First-principles data

At the DFT (PBEsol) level, trigonal Ga2AlAs3 (space group P3m1) shows a hole eff. mass (directional harmonic avg.) of 0.112 m0. According to DFT (PBE), orthorhombic MgZnHf2O6 (space group Pmc21) has an electron effective mass of 0.43 m0. Experiment gives ZrO2 (P42/nmc) a Poisson's ratio of 0.32 (tetragonal, ceramic). Experiment gives ZrO2 (phase not stated) a longitudinal speed of sound of 7020 m/s (ceramic, sample density 5.70 g/cm3) and a transverse speed of sound of 3660 m/s (ceramic, sample density 5.70 g/cm3). According to DFT (PBEsol), tetragonal zirconia has an elastic stiffness c33 of 311.6 GPa, an elastic stiffness c44 of 34.22 GPa, a Poisson's ratio (Voigt–Reuss–Hill average) of 0.322, a polycrystalline P-wave velocity of 6.906 km/s, a polycrystalline shear wave velocity of 3.537 km/s and an elastic Debye temperature θD of 528.8 K. At the DFT (PBE) level, ZrSiC2 (space group P63mc) shows a lattice constant a of 3.377 Å, a lattice constant c of 10.94 Å, a calculated density of 4.407 g/cm³ and a ⟨dNN⟩ of 1.963 Å. In the lab, unstrained Ti2O3 (corundum, R-3c) shows c = 13.61 Å (300 K, diffraction). In the lab, unstrained Ti2O3 (trigonal, R-3c) shows a density of 4.6 g/cm³. At the DFT (PBE) level, corundum-type Ti2O3 (space group R-3c) (+2% biaxial strain in the (10-10) plane) shows a lattice constant c of 14.30 Å, a calculated density of 4.431 g/cm³, a ⟨dNN⟩ of 2.031 Å, a shortest O–neighbor distance in the first coordination shell of 2.029 Å, a longest O bond length in the first coordination shell of 2.099 Å and an εzz (z normal to the (10-10) plane) of -1.855 %. According to WC, tetragonal ordered PbS0.5Se0.5 (space group P4/mmm) ([001] axis strained uniaxially by +1%) has an average volume per atom of 28 Å³/atom. At the DFT (PBE) level, trigonal Ni2CuAs (space group P-3c1) shows a heat of formation of -0.1 eV/atom. According to DFT (PBEsol), monoclinic WO3 (space group P21/c) (-1% uniaxial strain along [010]) has an energy relative to the unstrained structure of 0.507 meV/atom and a tension-positive uniaxial stress of -0.772 GPa. At the MACE-MPA-0 (machine-learned potential) level, trigonal Lu2InGaO6 (space group P-3m1) shows an elastic stiffness c11 of 217.0 GPa, an elastic stiffness c12 of 217.8 GPa, an elastic stiffness c13 of 72.30 GPa, an elastic stiffness c33 of 195.8 GPa and an elastic stiffness c44 of 52.32 GPa. At the DFT (r2SCAN) level, VWO5 (space group I4mm) shows an average volume per atom of 17 Å³/atom. At the DFT (r2SCAN) level, Cd4P6ICl (space group C2) (-0.8% biaxial strain in the (010) plane) shows a hole eff. mass (directional harmonic avg.) of 0.510 m0, an energy relative to the unstrained structure of 0.932 meV/atom and a mean in-plane normal stress in the tension-positive convention of -0.656 GPa. According to DFT (PBEsol), cubic ordered Nb0.5Ta0.5Co2 (space group F-43m) has a density of states within about 0.2 eV of the Fermi energy of 1.531 states/eV per atom. At the DFT (PBE) level, rhombohedral ZnTiCS (space group R3m) (remark: without LO-TO splitting) shows a highest-frequency Γ mode without LO–TO splitting of 801 cm⁻¹. At the DFT (r2SCAN) level, an atomically thin sheet of ordered W0.5Mo0.5Se2 (remark: without LO-TO splitting) shows a highest-frequency Γ mode without LO–TO splitting of 341 cm⁻¹. At the DFT (PBE) level, orthorhombic ordered Sn0.5Si0.5O2 (space group Cmmm) shows a G_VRH of 95.13 GPa and an isotropic Young's modulus in the Voigt–Reuss–Hill (VRH) scheme of 247.2 GPa. According to PET-OMat-S (machine-learned potential), tetragonal HfZrGe2O8 (space group I-4) (under 5 GPa pressure) has an average volume per atom of 10 Å³/atom. According to DFT (PBEsol), monoclinic GaSc2BN4 (space group Pm) (lattice parameters set to GaAl2BN4 values) has a ⟨dNN⟩ of 1.723 Å and an average nearest-neighbor distance at the 4-coordinate Sc site of 2.126 Å. According to DFT-LDA, orthorhombic Na4SbTaAs4 (space group I222) has a computed VBM–CBM gap of 1.2 eV. At the DFT (PBEsol) level, tetragonal PZT 50/50 (space group P4mm) ([100] axis strained uniaxially by +0.8%) shows an energy relative to the unstrained structure of 0.455 meV/atom and a tension-positive uniaxial stress of 1.472 GPa. At the DFT (PBE) level, cubic ordered In0.75Ga0.25As (space group P-43m) shows an average volume per atom of 28 Å³/atom. At the PBE+D3 level, Al2Ga6Te3Se3S2 (space group Pm) shows a computed VBM–CBM gap of 0.9 eV. In experiments on SiC (3C (zinc blende), F-43m), the highest zone-centre phonon is 797.5 cm⁻¹ (292 K, FTIR reflectance). According to DFT-LDA, rock-salt silicon carbide (remark: without LO-TO splitting) has a highest-frequency Γ mode without LO–TO splitting of 426 cm⁻¹. According to DFT (PBEsol), rhombohedral IrCoSi4 (space group R-3m) has an average volume per atom of 14 Å³/atom. According to TPSS, A15 Nb3Ge (space group Pm-3n) (+2% biaxial strain in the (110) plane) has a density of states within about 0.2 eV of the Fermi energy of 1.208 states/eV per atom.